| Compound | Space group | System | Method | Calculated electronic band gap [eV] | experiment |
|---|---|---|---|---|---|
| SiC | P3m1 | - | HSE06@PBE | 2.66 | SiC (2H, P63mc): band gap = 3.3 eV (indirect) |
| InGa2P3 | Cmc21 | +2% uniaxial strain along [100] | DFT-PBE | 1.01 | - |
| ordered Ga₀.₅In₁.₅O₃ | R3 | - | DFT-PBEsol | 1.31 | - |
| LaIrSi3 | I4mm | -3% biaxial strain in the (001) plane | DFT-PBEsol | 0.00 | unstrained LaIrSi3 (I4mm): band gap = 0 eV (a metal, no gap) |
| ZnMg₆S₇ | R-3m | - | PW91 | 1.93 | - |
| ordered W₀.₅Mo₀.₅Te₂ | - | nanosheet, in-plane strain: -1.2%, biaxial | DFT-PBEsol | 1.18 | - |
| AuNaClI | Pmm2 | - | PBE0@PBE | 2.52 | - |
| CoNiSi | Pnma | - | DFT-PBEsol | 0.00 | - |
| TaGeSi | P2 | P = 8 GPa | RPBE | 0.00 | TaGeSi (phase not stated) at ambient pressure: band gap = 0 eV (metallic, no gap) |
| α-SnSe | Pnma | -1.2% biaxial strain in the (100) plane | PBE0@PBE | 1.48 | unstrained SnSe (orthorhombic (GeS-type, Pnma)): band gap = 0.89 eV (single crystal, 300 K, optical absorption) |
| Al₂GaN₃ | Cm | Cm ordering, 44% unlike pairs | PBE0@PBE | 5.12 | Al2GaN3 (alloy, P63mc): band gap = 4.87 eV (film, optical transmittance and reflectance) |
| Au2AgIn | P-6m2 | at 0.5 GPa | DFT-PBE | 0.00 | - |